We ran r²SCAN on Na₂Mg(SO₄)₂(011̄3) surface in P3̄ and found that its γ_surf is 0.37 J/m^2. We ran r²SCAN on Mg4Se3S in R3m and found that its shear modulus is 18 GPa and its elastic modulus is 50 GPa. When BeGeP2 in I-42d is calculated with AFQMC on cohesion (against r2SCAN), the ΔE_coh (AFQMC − DFT) is 0.06 eV atom⁻¹. We ran HSE on Ca₂Cu₂Sn in Cmmm and found that its calculated VBM–CBM gap is 0.00 eV. We ran r²SCAN on the (114) surface of HfNi2Al5 in I4/mmm (no spin) and found that its work function is 4.53 eV. When SrC₄H₄O₆·H₂O in P2₁ is calculated with r2SCAN+rVV10, the ρ_calc is 2.39 g/cm3, the formation energy ΔE_cp relative to the most competing phases is 120 meV/atom and the atomisation energy per atom is 4.93 eV atom⁻¹. When wurtzite magnesium telluride is calculated with the RPA on a second structure type (on r2SCAN's orbitals), the RPA total energy of the NaCl-type polymorph relative to this structure is 50 meV/atom. When Na₂WO₄ (sodium wolframate) in Fd3̄m is calculated with HSE, the calculated smallest valence-to-conduction band separation at the same k-point is 6.76 eV and the calculated band gap including spin-orbit coupling is 6.75 eV. When C6H7O2N3 in P212121 is calculated with G₀W₀@r2SCAN, the calculated difference between the direct and fundamental G0W0 band gaps without excitonic effects is 0.37 eV. We ran r²SCAN on Li₃RhAl₄(101) surface in I4/mmm and found that its γ_surf is 1.05 J/m^2. When Mn₃Al₉Si in P6₃/mmc is calculated with r²SCAN, the magnetic moment per atom is 0.41 μB per atom. We ran HSE on NaIO₃ (sodium iodate) in R3m and found that its calculated VBM–CBM gap is 3.47 eV. We ran r2SCAN+U on Y₃VO₆ in R3̄ (remark: not an altermagnet) and found that its current spin polarization P (maximized over direction) is 0.00 %, its max. AM spin splitting is 0.00 eV and its avg. altermagnetic splitting ΔE_avg is 0.000 eV. We ran r²SCAN on Zr₂IrAl₃(213̄0) surface in P6₃/mmc and found that its work function is 3.88 eV. When Ca5(BO3)3F in Cm (wavelength: 589) is calculated with HSE06 with independent particles, at 589 nm, the index of refraction at λ = 589 nm (HSE06, if hν is below the direct bandgap) is 1.64 and the HSE06 birefringence at 589 nm (if below the direct band gap) is 0.041. When Ti2Cr3Pt3 in Pmmm is calculated with r²SCAN, the magnetic moment per atom is 0.29 μB per atom. When HfBe₅ in P6/mmm is calculated with the RPA on formation and cohesion (on r2SCAN's orbitals), the cohesive energy in the random-phase approximation is 3.94 eV atom⁻¹ and the formation energy in the random phase approximation is -0.221 eV atom⁻¹. When Sr₆Ni in Cmcm is calculated with r²SCAN, the magnetic moment per atom is 0.00 μB per atom. When Ag₂CdSiTeS₃ in Cm is calculated with GW (G₀W₀@r2SCAN), the calculated VBM–CBM gap is 1.71 eV. We ran r²SCAN on BaGeN₂ in Cmce and found that its average volume per atom is 16.6 Å^3/atom. When CdAl₄Sb₄S(112̄0) surface in R3m is calculated with r2SCAN+rVV10, the E_vac − E_VBM is 5.24 eV. As measured, CaBO2(OH) (P21/c) has a volume of 10.61 Å³/atom (diffraction). When CaBO₂(OH) in P2₁/c is calculated with r2SCAN, at 300 K with vibrations, the r2SCAN volume at 300 K including vibrational effects is 10.70 Å^3/atom. We ran r²SCAN on Ca₄Mg₃H₁₄ in P6̄2m and found that its ρ_calc is 1.79 g/cm3, its formation energy ΔE_cp relative to the most competing phases is 1 meV/atom and its atomisation energy per atom is 2.70 eV atom⁻¹. We ran HSE on Ba₄Si₃Br₂ in P2₁/c and found that its calculated smallest valence-to-conduction band separation at the same k-point is 0.74 eV and its calculated band gap including spin-orbit coupling is 0.69 eV.